DFT results

Calculations on monoclinic KGdP2O7 [C2, No. 5] with r²SCAN yield a net magnetization of 0.52 T.
With r²SCAN, we obtain for Ca2AgAu4Al3 [P-4m2] an Au–Al nearest-neighbor distance of 2.47 Å, an Ag–Au nearest-neighbor distance of 2.71 Å and a Ca–Au nearest-neighbor distance of 3.28 Å.
With r²SCAN, we obtain for tetragonal Zr2GaSb3 [P-4m2, No. 115] a mean imaginary part of the interband dielectric function from 800 to 2500 nm of 19.
With r²SCAN, we obtain for orthorhombic VFe14Ir [Cmmm, No. 65] a first-neighbor distance r(Fe–Fe) of 2.44 Å, a Fe–Ir nearest-neighbor distance of 2.51 Å and a V–Fe nearest-neighbor distance of 2.51 Å.
Calculations on monoclinic SrIn2F6 [C2/c, No. 15] with r2SCAN shifted to the HSE06 gap yield a photon energy hν at the 1 per micron onset of direct absorption of 4.04 eV, a calculated absorption onset energy minus bandgap of 0.19 eV, a photon energy hν at the 10 per micron onset of direct absorption of 4.51 eV, an α_direct at λ = 589 nm of 0.00 per μm and an ideal solar cell efficiency for a 0.5 μm thick absorber with direct absorption only of 0.0 %.
With r²SCAN, we obtain for triclinic Cu5Au4Ga [P-1, No. 2] a mean atomic volume of 14.3 Å³ per atom.
Calculations on GdIrGe2 [Immm] with r²SCAN yield an elastic stiffness constant C11 of 214 GPa, an elastic stiffness constant C12 of 61.9 GPa, an elastic stiffness constant C13 of 105 GPa, an elastic stiffness constant C22 of 267 GPa, an elastic stiffness constant C23 of 82.4 GPa and an elastic stiffness constant C33 of 202 GPa.
With r²SCAN, we obtain for V6Mn5Ir [Immm] a modulus of rigidity of 87.1 GPa, a modulus of elasticity of 208 GPa, a lateral contraction ratio ν of 0.19, a density of 7.89 g/cm3, a bulk modulus B of 113 GPa and a universal elastic anisotropy (A_U) of 0.06.
With r2SCAN+rVV10, we obtain for orthorhombic Ag5AsSe4Cl2 [Amm2, No. 38] an energy separation ΔE to the next valence band of 0.19 eV.
With r2SCAN+rVV10, we obtain for monoclinic Bi2S3 (bismuth trisulfide) [C2/m, No. 12] a Bi 6s electron count per atom (filled states) of 1.9, a barycentre of the filled part of the Bi 6s band referenced to the valence band edge E_v of -9.94 eV, a Bi 6p electron count per atom (filled states) of 2.2, a S 3p electron count per atom (filled states) of 4.6 and a barycentre of the filled part of the S 3p band referenced to the valence band edge E_v of -2.13 eV.
With r²SCAN, we obtain for orthorhombic Sc6Ru5Ag [Immm, No. 71] a partial DOS of Sc 3d states at E_F per eV and Sc atom of 0.47, a partial DOS of Ru 4d states at E_F per eV and Ru atom of 0.37 and a partial DOS of Ag 4d states at E_F per eV and Ag atom of 0.042.
Calculations on triclinic Sr2B5O9(OH)·H2O [P1, No. 1] with r²SCAN yield a mean atomic volume of 10.0 Å³ per atom. Measurements on it find a volume of 9.97 Å³/atom (296 K, diffraction).
Calculations on triclinic Lu2Te5O13 [P-1, No. 2] with r2SCAN+rVV10 yield a mean atomic volume of 14.7 Å³ per atom. Experiment gives it a volume of 14.93 Å³/atom (diffraction).
Calculations on triclinic Fe(CO3)(SO4) [P-1, No. 2] with r2SCAN+U+rVV10 yield an elastic stiffness constant C45 of 0.2 GPa, an elastic stiffness constant C46 of -0.7 GPa and an elastic stiffness constant C56 of -0.8 GPa.
With r²SCAN, we obtain for orthorhombic Hf4IrGa3 [Pmm2, No. 25] an elastic stiffness constant C44 of 75.9 GPa, an elastic stiffness constant C55 of 69.1 GPa and an elastic stiffness constant C66 of 134 GPa.
Calculations on tetragonal Sr4SnRuO8 [P4/mmm, No. 123] with r²SCAN yield a real permittivity ε′ at 633 nm of 4.5 and a dielectric loss factor ε″ at 633 nm wavelength of 0.16.